2H-gallium antimonide
functional: PW91
remark: without LO-TO splitting
maximum zone-center phonon frequency (no LO-TO splitting): 213 cm-1
experiment: GaSb (zinc blende, F-43m): highest zone-centre phonon 225.6 cm⁻¹ (Raman scattering)

sulfur (P3221)
functional: PET-OMAD-S+D3(BJ) (machine-learned potential)
lowest ω_opt(Γ) (< 0 if imaginary): 38.01 cm-1

double perovskite BYNO
functional: DFT (PBE)
remark: without LO-TO splitting
maximum zone-center phonon frequency (no LO-TO splitting): 777 cm-1
experiment: highest zone-centre phonon 806 cm⁻¹ (powder, Raman)

tantalum tetratelluride (P4/mcc), (001)-plane biaxial strain: -3.6%
functional: DFT (PBEsol)
remark: doubtful
E(ε) − E(0): 27.84 meV per atom

LiSi2N3 (Cmc21), +3.38% shear strain between [100] and [001]
functional: HSE06@PBE
calculated band gap: 6.51 eV
experiment: unstrained LiSi2N3 (Cmc21): band gap 6.4 eV (powder)

KBiCl4, ultrathin sheet
functional: DFT-LDA
electron affinity (EA): 5.01 eV

NbW2MoS8 (P3m1), (0001)-plane biaxial strain: -3%
functional: GFN1-xTB (tight binding)
mean atomic volume: 16.1 Å³/atom

InN (F-43m)
functional: r2SCAN meta-GGA
empirically predicted hardness HV: 8.344 GPa
polycrystalline longitudinal sound velocity: 5.580 km/s
isotropic aggregate VS: 2.845 km/s
θD from elastic constants: 379.3 K
experiment: InN (P63mc): Debye temperature 674 K (300 K); InN (wurtzite, P63mc): Knoop hardness 1140 kgf/mm², or 11.18 GPa

Ta2Nb3C5 (R-3m), (0001)-plane biaxial strain: +1%
functional: DFT (PBE)
out-of-plane strain normal to (0001): -0.713 %

Ga3PAs2 (P3m1), -0.75% biaxial strain in the (0001) plane
functional: HSE06@PBE
calculated Eg^dir: 1.365 eV

Y2Sc3N5 (R-3m)
functional: PET-OMat-S (machine-learned potential)
elastic stiffness coefficient c44: 130.6 GPa
ν_VRH: 0.199
polycrystalline longitudinal sound velocity: 8.391 km/s
isotropic aggregate VS: 5.146 km/s
θD from elastic constants: 723.2 K

Pd5NiGe3 (Amm2), (001)-plane biaxial strain: -2.4%, cell clamped out of plane
functional: BLYP
calculated band gap: 0.00 eV

BiSbTe3, ultrathin sheet
functional: HSE06@PBE
electron affinity (EA): 4.08 eV

Ca2HfRuO6 (I4/m), on the lattice of Sr2HfRuO6
functional: DFT (PBEsol)
mean nearest-neighbour (NN) spacing: 2.102 Å
mean distance between the calcium site and the 12 closest atoms: 2.834 Å

HfZr3V2N6 (P-3m1)
functional: DFT (PBEsol)
remark: doubtful
mean atomic volume: 10.9 Å³/atom

ThAu (Cmcm), (001)-plane biaxial strain: -1.5%
functional: r2SCAN+D4
electronic DOS in a window of about ±0.2 eV centered on the Fermi energy: 1.001 states/eV per atom
average Fermi velocity: 3.381 10⁵ m/s